Computed values

When monoclinic gallium aluminum oxide Ga2Al4O9 (C2/c) is calculated with r2SCAN, the energy above competing phases is 16 meV/atom.
We ran PBE on cubic Hf-Mo-Pt compound Hf4Mo3Pt (Im-3m) and found that its volume is 18 Å³/atom.
When orthorhombic Cu2SiSeS2 (Imm2) is calculated with r2SCAN, the density is 4.46 g/cm³, the energy above competing phases is 3 meV/atom and the cohesive energy is 3.97 eV/atom.
When antifluorite Mg2Ge (Fm-3m) is calculated with HSE06, the calculated least direct gap is 1.75 eV. As measured, Mg2Ge (Fm-3m) has a smallest direct gap of 1.64 eV.
When orthorhombic CdIBr (Pmc2_1) is calculated with HSE06+D3, the calculated band gap is 3.4 eV.
When LiBCl4 (I-4) is calculated with r2SCAN, the formation energy is -1.4 eV/atom.
We ran phonons alone in r2SCAN, at 300 K on hexagonal nickel hydride NiH (P6_3/mmc) and found that its mean free path of electrons at 300 K in r2SCAN is 13.3 nm.
When CsCuCd3Te4 (Cm) is calculated with r2SCAN+rVV10, the net magnetic moment is 0.0 μB/atom.
When monoclinic rubidium potassium molybdenum oxide RbKMoO4 (C2/m) is calculated with r2SCAN, the highest vibration at Γ, without the longitudinal shift is 907 cm⁻¹, the strongest Raman line between 700 and 1400 cm⁻¹ is 907 cm⁻¹, the scattering efficiency of the strongest Raman line between 700 and 1400 cm⁻¹ is 93.7 10⁻⁹ per cm and steradian, the scattering efficiency of all the Raman lines between 700 and 1400 cm⁻¹, longitudinal ones aside is 125.6 10⁻⁹ per cm and steradian and the share of the strongest Raman line between 700 and 1400 cm⁻¹ in the spectrum's area is 31 %.
When Mg3V6C2N6 (P-31m) is calculated with PBEsol, quasi-harmonic to first order, the mean linear thermal expansion at 300 K by PBEsol is 7.7 10⁻⁶/K, the mean linear thermal expansion from 300 to 1000 K by PBEsol is 9.8 10⁻⁶/K, the mean Grüneisen parameter at 300 K by PBEsol is 1.49 and the thermal pressure coefficient at 300 K by PBEsol is 4.72 MPa/K.
We ran r2SCAN+rVV10 on Zr2RhIrBi2 (P-4m2) and found that its volume is 22 Å³/atom.
When hexagonal Hf3C2As (P6_3/mmc) (wavelength: 633, thickness: 10) is calculated with PBEsol, for the best-conducting or the mean polarisation (remark: above a zero of ε1 at 1.21 eV that is too damped to count), the energy of the lowest plasmon for the best-conducting or the mean polarisation is 20.25 eV.
When La2SiO4I2 (P21/c) is calculated with r2SCAN+D4, the static dielectric constant is 11.
When monoclinic zirconium titanium oxide ZrTiO4 (P2/c) is calculated with r2SCAN (remark: without LO-TO splitting), the highest zone-center phonon frequency is 781 cm-1. In the lab, ZrTiO4 (zirconium titanate, Zr/Ti disordered, Pbcn) shows a highest zone-centre phonon of 790 cm⁻¹ (powder, Raman spectroscopy).
We ran r2SCAN on CaBeB2O5 (I-4) and found that its volume is 14 Å³/atom. Measurements on CaBeB2O5 (P21/c) find a volume of 9.16 Å³/atom (diffraction).
We ran PBEsol, Reuss's bound at 300 K on Nb5Ga4 (P63/mcm) and found that its Reuss bulk modulus at 300 K by PBEsol is 168.7 GPa.
When orthorhombic strontium nickel germanide SrNiGe (Pnma) is calculated with r2SCAN, the formation energy is -0.6 eV/atom.
We ran the learned potential PET-MAD on Zr2Re4Os3 (Immm) and found that its height above the crystal of the lowest other structure found, in a learned potential at its own relaxed structures is -232 meV per atom.
We ran r2SCAN with spin-orbit coupling on rhombohedral gallium aluminum selenide GaAlSe2 (R3m) and found that its overall share of the conduction edge's spins on one axis in r2SCAN is 49 % and its valley splitting of the valence edge in r2SCAN is 0.000 meV.
We ran derived from a calculation of effective masses (r2SCAN on HSE06+D3's structure, without spin-orbit coupling) on trigonal In2AsP (P3m1) and found that its contrast between the electrons' and the holes' directions in r2SCAN is 10.6.
When tetragonal Cd7Te6I2 (P-4m2) is calculated with r2SCAN+rVV10, the hole mass in the heaviest direction is 6.55 mₑ, the holes' distance to the next band at their edge is 0.00 eV, the electrons' least distance to the next band, among the states near their edge is 0.70 eV, the holes' least distance to the next band, among the states near their edge is 0.00 eV and the mean electron mass within the layers is 0.13 mₑ.
When trigonal Rb2CaMg(BO3)2 (P-3m1) is calculated with HSE06, the calculated least direct gap is 5.64 eV, the density is 3.83 g/cm³ and the energy above competing phases is 124 meV/atom.
We ran r2SCAN on hexagonal calcium rhodium beryllium silicide CaRh6BeSi3 (P-6m2) and found that its density is 8.09 g/cm³, its energy above competing phases is 116 meV/atom, its cohesive energy is 5.56 eV/atom and its states at Fermi level is 0.49 per eV per atom.
We ran r2SCAN+rVV10 on monoclinic hafnium chloride Hf2Cl7 (C2) and found that its static dielectric constant is 9.